## wurtzite CdSe in P63mc, +1.5% uniaxial strain along [11-20]
MS-B86bl results
volume: 29.7 A^3/atom
measured: unstrained CdSe (P63mc): volume 28.05 Å³/atom (diffraction)

## CsRbTlInO4 in #10
r2SCAN+D3(BJ) results
volume: 16.7 A^3/atom

## InGaV2O8 in #12
PET-OMAD-S (machine-learned potential) results
volume: 12.5 A^3/atom

## In6Te3Se2S in P1
SevenNet-l3i5+D3(BJ) (machine-learned potential) results
volume: 29.4 A^3/atom

## YCu5Sb in #123
r²SCAN results
remark: doubtful: it relaxed to a cell whose proportions differ from the given one's by over 8%
volume: 17.4 A^3/atom

## Li2CaMgBr4Cl2 in #1, uniaxial strain ∥ [010]: +1%
GGA-PBEsol results
volume: 24.1 A^3/atom

## CsCl-type RhAl, +2% biaxial strain parallel to (111)
PET-OMat-S (machine-learned potential) results
volume: 13.9 A^3/atom

## Y3AlN4 in #160
SevenNet-0 (machine-learned potential) results
volume: 16.8 A^3/atom

## TaTiNb4Si4 in #83
HSE results
volume: 15.5 A^3/atom

## In2S in #63
vdW-DF-C09 results
volume: 24.7 A^3/atom

## Ti3NbC2N2 in #99
GFN1-xTB (tight binding) results
volume: 9.1 A^3/atom

## WRuN in #10
r²SCAN results
volume: 11.5 A^3/atom

## B6C in #166
rev-vdW-DF2 results
volume: 7.7 A^3/atom
measured: B6C (Cmcm): volume 8.21 Å³/atom (diffraction)

## Sc2RuIn in #123
r²SCAN results
volume: 19.4 A^3/atom
measured: volume 19.23 Å³/atom (293 K, diffraction)

## Ca2PdIn in #65
r²SCAN results
volume: 24.8 A^3/atom

## Mg2SnPbS2Se2 in #8, uniaxial strain ∥ [001]: -2%
r²SCAN results
volume: 23.0 A^3/atom

## Au2HgSiS2Se2 in Fmm2
r²SCAN results
volume: 23.8 A^3/atom

## HfTiCu in #107
mBEEF results
volume: 16.5 A^3/atom

## Pt3Te2 in #155
MS-B86bl results
volume: 20.8 A^3/atom

## TiPdRhGa in #119
PET-OMAD-S (machine-learned potential) results
volume: 14.2 A^3/atom

## Zr2PtRuSi2 in #31
PET-OMAD-S (machine-learned potential) results
volume: 15.9 A^3/atom

## In4GaSb3As2 in #160
HSE results
volume: 31.2 A^3/atom

## K5Li3O4 in #215
LDA results
volume: 16.4 A^3/atom

## HfSi in #225
r²SCAN results
volume: 19.1 A^3/atom
measured: HfSi (Pnma): volume 16.97 Å³/atom (diffraction)

## PdGeS3 in #12
r2SCAN+rVV10 results
volume: 21.4 A^3/atom

## WC-type ZrSe in #187
r2SCAN+SOC results
volume: 20.1 A^3/atom

## Ba4SrTe5 in #166, uniaxial strain ∥ [0001]: +3.6%
rev-vdW-DF2 results
volume: 42.6 A^3/atom

## BaAgZn2Ga in #44, 3 GPa
r²SCAN results
volume: 21.5 A^3/atom

## HfW2C2 in #71
HSE results
volume: 12.8 A^3/atom

## Cu2HgPbSe2Te2 in Fmm2
GGA-PBEsol results
volume: 27.5 A^3/atom

## MgV2O6 in Amm2
HISS results
volume: 14.7 A^3/atom
measured: MgV2O6 (C2/m): volume 11.28 Å³/atom (diffraction)

## FeRh2In in #123, 6 GPa
GGA-PBEsol results
volume: 14.2 A^3/atom